Simulation summary

| Crystal | Symmetry | Case | Theory | Remark | Result | experiment |
|---|---|---|---|---|---|---|
| Zr<sub>2</sub>BTe | P6<sub>3</sub>/mmc | - | MS-PBEl | - | density of electronic states g(E) within roughly 0.4 eV on either side of the Fermi level 0.430 states/eV per atom | - |
| Mg-Rh-Al compound Mg<sub>2</sub>RhAl<sub>3</sub> | R-3m | ruthenium-on-rhodium substitution, 1 in 4 | optB86b-vdW | - | density of electronic states g(E) within roughly 0.4 eV on either side of the Fermi level 0.362 states/eV per atom | - |
| Ti-Al compound TiAl<sub>2</sub> | Cmmm | antimony-on-aluminum substitution (site 1 of 3), 1 in 24 | HSE06 hybrid DFT | - | density of electronic states g(E) within roughly 0.4 eV on either side of the Fermi level 0.328 states/eV per atom | - |
| RhPtGa4 | P4/mmm | neutral Pt-on-Rh antisite, 48-atom cell | r2SCAN+SOC | doubtful | density of electronic states g(E) within roughly 0.4 eV on either side of the Fermi level 0.423 states/eV per atom | - |
| hafnium vanadium telluride Hf<sub>2</sub>VTe<sub>6</sub> | P-1 | iron-on-vanadium substitution, 1 in 4 | rVV10 | - | density of electronic states g(E) within roughly 0.4 eV on either side of the Fermi level 0.503 states/eV per atom; DOS spin polarization near E<sub>F</sub> 23.39 %; total magnetic moment per cell 6.86 μ_B; maximum local spin moment 2.017 μ_B | - |
| copper hafnium phosphide Cu<sub>2</sub>HfP<sub>2</sub> | P-3m1 | tantalum-on-hafnium substitution, 1 in 6 | DFT (PBEsol) | - | density of electronic states g(E) within roughly 0.4 eV on either side of the Fermi level 0.222 states/eV per atom | - |
| Au-In compound Au<sub>5</sub>In<sub>3</sub> | Cmcm | lead-on-indium substitution (7-fold site), 1 in 12 | MS1 | - | density of electronic states g(E) within roughly 0.4 eV on either side of the Fermi level 0.310 states/eV per atom | - |
| Ba-Pt-Au compound Ba<sub>2</sub>Pt<sub>5</sub>Au<sub>5</sub> | Pmmm | silver-on-gold substitution (6-fold site), 1 in 10 | DFT (PBEsol) | - | density of electronic states g(E) within roughly 0.4 eV on either side of the Fermi level 0.458 states/eV per atom | - |
| Mg-Zr-Pd-Ag compound MgZrPdAg | F-43m | neutral magnesium vacancy, 32-atom cell | HSE06 hybrid DFT | - | density of electronic states g(E) within roughly 0.4 eV on either side of the Fermi level 0.593 states/eV per atom | - |
| tungsten titanium molybdenum telluride W<sub>2</sub>TiMoTe<sub>8</sub> | Pmm2 | - | HSEsol | - | density of electronic states g(E) within roughly 0.4 eV on either side of the Fermi level 0.296 states/eV per atom | - |
| cobalt nickel sulfide Co<sub>5</sub>NiS<sub>8</sub> | F-43m | gold-on-nickel substitution, 1 in 4 | DFT (PBEsol) | - | density of electronic states g(E) within roughly 0.4 eV on either side of the Fermi level 0.584 states/eV per atom | - |
| cobalt iron silicide Co<sub>2</sub>FeSi | Fm-3m | - | DFT (PBEsol) | - | density of electronic states g(E) within roughly 0.4 eV on either side of the Fermi level 1.109 states/eV per atom; DOS spin polarization near E<sub>F</sub> -66.33 %; maximum local spin moment 2.733 μ_B | ordered moment 2.6 μB (L2_1 full Heusler, for Fe, 300 K, XMCD at L2) |